Calculated properties

Ca2Au2AsBi in P3m1, trigonal | HSE06 hybrid DFT | elastic constant C33: 36.09 GPa | elastic constant C44: 26.72 GPa | Poisson's ratio (Hill): 0.279 | longitudinal wave speed c_L in a polycrystal: 3.039 km s⁻¹ | transverse elastic wave velocity in the polycrystal: 1.682 km s⁻¹ | Θ_D (elastic): 192.3 K
Co2NiGe2 in P3m1, trigonal | DFT (PBEsol) | elastic constant C33: 377.9 GPa | elastic constant C44: 58.36 GPa | direction-averaged ω_p: 4.003 eV | ω_p (basal plane): 4.425 eV | c-axis Drude plasma frequency: 2.983 eV | ρ × λ (directional average): 10.49 10⁻¹⁶ Ω m²
NiIn2AgSb2 in F222, orthorhombic | r2SCAN+rVV10 | calculated E_g: 0.00 eV
CuV in P21/m, monoclinic | HSE06 hybrid DFT | calculated E_g: 0.00 eV
ZnAg2 in I4/mmm, tetragonal, under biaxial strain of +2.4% in the (100) plane | HSE12s (remark: doubtful) | elastic strain energy: 3.011 meV per atom
ZnCu2SiSe2Te2 in Fmm2, orthorhombic, -1% [001] uniaxial strain | r2SCAN meta-GGA | longest Cu–X distance (X = first-shell neighbor): 2.541 Å | average transverse strain: 0.376 %
AlGaY3N5 in R3m, rhombohedral | DFT (PBEsol) (remark: without LO-TO splitting) | highest optical phonon frequency at Γ: 753 cm-1
NiAs-type NbS in P63/mmc, +3% biaxial strain in the (10-10) plane, other dimensions held | HSE06 hybrid DFT (remark: without LO-TO splitting) | highest optical phonon frequency at Γ: 347 cm-1
Ag2CuZr in I-4m2, tetragonal | DFT (PBEsol) | bulk elastic modulus: 135 GPa
CdK2GeSe4 in I-4, tetragonal | HSE06 hybrid DFT | formation energy: -0.89 eV/atom
Mo2NbZrGe2 in P4mm, tetragonal | HSEsol (remark: without LO-TO splitting) | highest optical phonon frequency at Γ: 281 cm-1
Sn2Ag3Au3 in P-6m2, hexagonal, in the Ni3Ag3Sn2 lattice | r2SCAN meta-GGA | average nearest-neighbor distance: 2.760 Å | mean bond length between the Au site and its 12 nearest neighbours: 2.809 Å
dipotassium peroxide in P-62m, hexagonal | HSE12 | calculated direct gap E_g,dir: 4.624 eV
delafossite copper(I) gallium oxide, -0.8% [0001] uniaxial strain | DFT-LDA | static ε_r: 10.2
AlB2P3 in P3m1, trigonal | AFQMC | atomization energy per atom: 4.679 eV/atom
Zn2CaP2 in P-3m1, trigonal, +4.5% uniaxial deformation along [11-20], cell otherwise fixed | HSE06 hybrid DFT | calculated E_g: 1.13 eV
yttrium oxyselenide in P-3m1, trigonal, under biaxial strain of +2.4% in the (0001) plane | r2SCAN meta-GGA | elastic strain energy: 12.87 meV per atom | average in-plane normal stress (+ tensile, − compressive): 4.872 GPa
Al4Cu5Hf in P4/mmm, tetragonal | r2SCAN meta-GGA | ρ: 7.367 g/cc | average nearest-neighbor distance: 2.560 Å | a-axis length: 2.996 Å | lattice constant c: 15.17 Å | mean radius of the first coordination shell around the copper site: 2.733 Å
Cu4RbS3 in P4/mmm, tetragonal | optB88-vdW (remark: doubtful: the average over energy may be far from the value at the Fermi level itself, and can even change the other way) | average DOS within approximately ±0.2 eV of the Fermi level: 0.551 states/eV per atom
YNa2SbTe4 in P2/m, monoclinic | HLE17 | calculated E_g: 1.33 eV
NiCo2LaC in P4/mmm, tetragonal | HSE06 hybrid DFT | calculated E_g: 0.00 eV
trigonal barium silicide in P-3m1, trigonal, +2.4% [0001] uniaxial strain | OFR2 | volume: 25.3 Å³/atom; vs lab value: unstrained BaSi2 (P-3m1): volume 25.20 Å³/atom (diffraction)
cubic mercuric telluride in F-43m, cubic | r2SCAN meta-GGA (remark: without LO-TO splitting) | highest optical phonon frequency at Γ: 100 cm-1; vs lab value: HgTe (zinc blende, F-43m): highest zone-centre phonon 116 cm⁻¹ (film, 1.5 K, resonant Raman scattering)
Zn3HgCd2Se6 in P3m1, trigonal, in the Cd2HgZn3S6 lattice | ωB97X | calculated direct gap E_g,dir: 6.018 eV